First-principles data

crystal, symmetry, system, functional, remark, result, measured
Hf2O8TiZr, I-4, -, revPBE, doubtful: it includes the strain energy of another functional's geometry, ΔE_mix vs. I-42m Hf3TiO8 and I-42m Zr3TiO8 -0.835 meV per atom, -
O2Sn(0001) surface, P3121, 10.4 Å slab, PBE, doubtful: it includes the strain energy of another functional's geometry, surface energy per unit area 0.7 J/m2, -
wurtzite InSb, P63mc, "(10-10) surface, 11.8 Å film", LDA, -, mean distance to the closest neighbouring atom 2.772 angstrom; extent of the slab's atomic coordinates along the surface normal 9.832 angstrom; separation of the closest pair of atoms 2.726 angstrom, -
CoCuNi(010) surface, Imm2, 3.6 Å slab, PBEsol, -, vacuum work function 4.6 eV, -
TiWTaC3, I4mm, -, TPSS, -, density of states within about 0.4 eV of the Fermi energy 0.326 states/eV per atom, -
As2Se3, -, "I_Se defect (site 1 of 3) in a sheet, 16.7% I doping", HSEsol, -, theoretical gap between the highest occupied and lowest unoccupied levels 0.216 eV; maximum local spin moment 0.358 μB, -
HfW4Zr, F-43m, "Ti_Hf defect, sublattice concentration 1/4", PBEsol, doubtful: it includes the strain energy of another functional's geometry, substitution energy 0.7 eV, -
Ru(10-10) surface, -, 4.7 Å slab, LDA (VWN), doubtful: it includes the strain energy of another functional's geometry, surface energy per unit area 3.4 J/m2, -
AlGaN3Y, Cm, -, optB88-vdW, doubtful, hole conductivity effective mass (directional harmonic mean) 2.977 m_0, -
PtSeTe, P3m1, "2D sheet, 1-layer slab", MACE-MPA-0 (machine-learned potential), doubtful: it includes the strain energy of another functional's geometry, enthalpy of formation -0.4 eV atom⁻¹, -
C3Hf2Zr, P-3m1, -, PBE, -, unit-cell edge length a 3.304 angstrom; c 8.096 angstrom; volumetric mass density 10.51 g/cm3; mean distance to the closest neighbouring atom 2.334 angstrom; separation of the closest pair of atoms 2.331 angstrom, -
CrF2, P21/c, -, HSE06, -, theoretical energy gap 3.7 eV, -
BiSbTe3, -, 2D sheet, PBE, -, E_vac − E_CBM 4.3 eV, -
CdCl6Ge, -, 2D sheet, optB88-vdW, -, valence band maximum below the vacuum level 7.8 eV, -
Si3GeSn2, Imm2, "(100) surface, 4.1 Å film, hydrogen-capped", LDA, -, valence band maximum below the vacuum level 5.0 eV, -
BiSeTeTl(11-20) surface, R3m, 6.6 Å slab, optB88-vdW, -, valence band maximum below the vacuum level 4.5 eV, -
MnTe2, Pa-3, "As_Te defect, sublattice concentration 1/16", PBEsol, not the ground state, density of states within about 0.4 eV of the Fermi energy 0.934 states/eV per atom; DOS spin polarization near E_F -35.75 %; cell spin magnetic moment 20.43 μB; maximum local spin moment 2.970 μB, -
S4Se2Sn3, P-3m1, "As_Se defect, sublattice concentration 1/8", rev-vdW-DF2, doubtful, cell spin magnetic moment 0.186 μB; maximum local spin moment 0.037 μB, -
NbNiSi, F-43m, "Nb_Ni^× defect, 24-atom supercell, elemental reference states", r2SCAN+rVV10, doubtful: it includes the strain energy of another functional's geometry, ΔE_f 2.6 eV, -
β-Y2Si2O7, C2/m, "(110) surface, 16.1 Å film", r2SCAN+rVV10, -, surface energy per unit area 1.3 J/m2, -
3R-MoS2, R3m, -, PBE+D3(BJ), -, average volume per atom 17 Å³ per atom, volume = 17.61 Å³/atom (diffraction)
C2GeSi2Sn(11-20) surface, P3m1, 7.1 Å slab, PBE, -, surface energy per unit area 0.8 J/m2, -
Ge2Si2TaTi, F222, -, r2SCAN, -, density of states within about 0.4 eV of the Fermi energy 0.281 states/eV per atom, -
chalcopyrite AgGaS2, I-42d, -, LDA, -, average volume per atom 21 Å³ per atom, volume = 21.30 Å³/atom (diffraction)
TaV4, -, "(110)-cut slab, roughly 8 Å in thickness, corresponding to a {321} face of the cubic parent", PBEsol, -, vacuum work function 4.3 eV, -
quartz (O2Si), P3221, "(0001) facet, 9.1 Å slab", r2SCAN, -, E_vac − E_CBM 4.4 eV, O2Si (amorphous): electron affinity = 0.9 eV (298 K)
S2Se4Sn3, Cm, "2D sheet, 1-layer slab", LDA, doubtful, E_vac − E_CBM 5.3 eV, -
GeSi2, Cm, "P_Si defect (site 5 of 8), 12.5% P doping", PBE, -, "unit-cell edge length a 20.14 angstrom; b lattice parameter 3.936 angstrom; c 6.805 angstrom; ⟨d_NN⟩ (dopant site, 4-fold coordination) 2.375 angstrom; ΔV_atom/V_atom -1.394 %", -
Li2GeO3, Cmc21, "N substituting for O (4-fold site), 1 in 18", r2SCAN, -, "unit-cell edge length a 9.642 angstrom; b lattice parameter 5.475 angstrom; c 4.844 angstrom; ⟨d_NN⟩ (dopant site, 4-fold coordination) 1.968 angstrom; ΔV_atom/V_atom 0.912 %", -
Cu3NbSe4, P-42m, "Ta_Nb defect, -3% biaxial strain in the (001) plane (indexed on the ordered cell), 1 in 4", rev-vdW-DF2, doubtful: it includes the strain energy of another functional's geometry, substitution energy 0.0 eV, -
Al2SSe, P-3m1, -, PET-OMAD-S+D3(BJ) (machine-learned potential), -, average volume per atom 22 Å³ per atom, -
Ta2WMo2, Fmmm, "(010) surface, 6.9 Å film", r2SCAN, -, vacuum work function 4.8 eV, -